First-principles data

trigonal Ta2Ba3LiO9 in P-3m1, point defect Zr_Ta, on 1 of 6 sublattice sites | MACE-MPA-0 (machine-learned potential) | substitution energy E_sub 2.50 eV
Hf2S3Te, As substituting for Te in a sheet, 1 in 6 | DFT-PBEsol | substitution energy E_sub 1.06 eV
Fr2SnI4, (100) film, about 12 Å thick (on the ordered crystal's own axes), with Br for the outermost I | DFT (r2SCAN) | ionization potential (IP) 4.78 eV
hexagonal CuMgSb in P6_3mc, (10-10) facet, film 11.2 angstroms in thickness | r2SCAN+SOC | electron work function 4.42 eV
B20 AlPt in P2_13, (001) facet, film 7.3 angstroms in thickness | DFT-PBEsol | density of states within about 0.2 eV of the Fermi energy 0.353 states/eV per atom
NiPt in C2/m, Zn substituting for Ni (next to 4 Ni and 8 Pt), 1 in 16 | DFT (r2SCAN) | unit-cell parameter a 5.342 angstrom | b lattice parameter 5.331 angstrom | c-axis length 7.904 angstrom | ⟨d⟩ from the doped site to its 12 NNs 2.679 angstrom | atomic volume change ΔΩ/Ω_0 0.785 %
trigonal AgBa2 in P-3m1, (10-10) facet, film 16.4 angstroms in thickness | DFT (r2SCAN) | specific surface energy 0.41 J m⁻²
orthorhombic InSc2N3 in Cmcm | hybrid DFT (HSE06) | computed energy gap 1.75 eV
Zr2TiO6 in P42/mnm, (101) surface, 8.5 Å film | HISS | CBM depth below vacuum 3.15 eV
tetragonal Sn2Ir2Ba in P4/nmm, (100) facet, film 6.8 angstroms in thickness | DFT (r2SCAN) | density of states within about 0.2 eV of the Fermi energy 0.478 states/eV per atom
LiO in P-6m2 | optB86b-vdW | computed widest gap in the density of states around E_F 1.776 eV | computed energy separation between the highest filled and lowest empty states 1.776 eV; vs experiment: LiO (P63/mmc): optical gap 3.0 eV (powder, 295 K, UV/Vis diffuse reflectance)
Fe2CoNi3 in Cmmm, neutral Co vacancy, 36-atom cell | HSE03 | density of states within about 0.4 eV of the Fermi energy 0.337 states/eV per atom | spin polarisation of the electronic states near the Fermi level -30.88 % | total spin moment per cell 59.71 Bohr magnetons | largest on-site spin moment 3.367 Bohr magnetons
rhombohedral MnZnCa3O6 in R-3c, point defect Co_Zn, on 1 of 4 sublattice sites | DFT (r2SCAN) (remark: not the ground state) | unit-cell parameter a 9.110 angstrom | c-axis length 10.55 angstrom | ⟨d⟩ from the doped site to its 6 NNs 2.128 angstrom | atomic volume change ΔΩ/Ω_0 -0.197 %
triclinic Pd3Zr2Te10 in P-1, neutral point defect V_Pd (site 1 of 2), supercell size: 30 atoms | rVV10 | average outward breathing displacement of the defect's nearest neighbours -0.150 angstrom | max. displacement of host atoms 1.059 angstrom
trigonal Li6NCl3 in P-3m1, (11-20) facet, film 5.4 angstroms in thickness | DFT-PBEsol | specific surface energy 0.46 J m⁻²
tetragonal Zn5PdPt4 in P4/mmm, (101) facet, film 11.2 angstroms in thickness | DFT-PBEsol | electron work function 4.50 eV
NbTi2, slab cut parallel to the (001) plane, about 13 Å thick, with zirconium in place of the outermost titanium | hybrid DFT (HSE06) | computed energy gap 0.00 eV
ScAgSe2 in P212121, (001) surface, 13.1 Å film | hybrid DFT (HSE06) | ionization potential (IP) 6.39 eV
hexagonal PtIrMg4Si2 in P-6m2, (11-20) facet, film 8.4 angstroms in thickness | DFT (r2SCAN) | density of states within about 0.2 eV of the Fermi energy 0.262 states/eV per atom
rhombohedral NiSr2Ge in R3m, (11-20) facet, film 8.4 angstroms in thickness | MACE-MPA-0 (machine-learned potential) | specific surface energy 0.58 J m⁻²
tetragonal Ni4Pd3Co in I4/mmm, (100) facet, film 5.5 angstroms in thickness | DFT (r2SCAN) | magnetic moment per atom 0.80 μB/atom
tetragonal PdTi2Si2 in P4/mbm | r2SCAN+SOC | average volume per atom 14.7 A^3/atom
RbAgF2 in R-3m, (10-10) surface, 5.9 Å film | DFT-PBEsol | average nearest-neighbour interatomic distance 2.251 angstrom | slab thickness d between the centres of the outermost atoms 6.325 angstrom | minimum atomic pair distance r_min 1.976 angstrom
tetragonal ordered Ta0.75Nb0.25Ni in I4mm | RPA@r2SCAN | formation energy referenced to the P4/nmm phases of TaNi and NbNi -10.76 meV/atom
hexagonal Pd2Co3 in P6_3/mmc | DFT (r2SCAN) | unit-cell parameter a 2.637 angstrom | c-axis length 21.05 angstrom
PtPdTe3Se in P3m1, sheet, 3 layers | rVV10 | computed energy gap 0.00 eV
hexagonal SnMn4Sb3 in P-6m2, neutral point defect V_Sb (site 1 of 2), supercell size: 32 atoms | PBEsol+DMFT | largest long-lived d-shell local moment in the paramagnetic state 3.267 Bohr magnetons | maximum equal-time d-shell moment 3.453 Bohr magnetons
tetragonal Ga2ZnMgBa in I-4m2 | DFT (LDA) (remark: doubtful: it includes the strain energy of another functional's geometry) | formation energy from the elements -0.35 eV/atom
monoclinic AlGa5InSb7 in Cm, point defect Sn_Sb (site 4 of 7), on 1 of 21 sublattice sites | hybrid DFT (HSE06) (remark: doubtful: it includes the strain energy of another functional's geometry) | substitution energy E_sub 0.94 eV
beta-FeSi2 | PBEsol+DMFT | largest long-lived d-shell local moment in the paramagnetic state 0.000 Bohr magnetons | maximum equal-time d-shell moment 1.553 Bohr magnetons
monoclinic SnIn2CdAs3P in Cm | PET-OMat-S (machine-learned potential) | speed of sound (shear waves, polycrystal) 2.209 km s⁻¹ | θ_D^el 239.2 K
monoclinic WTa2Te3S3 in Cm | DFT (LDA) | density of states within about 0.4 eV of the Fermi energy 0.307 states/eV per atom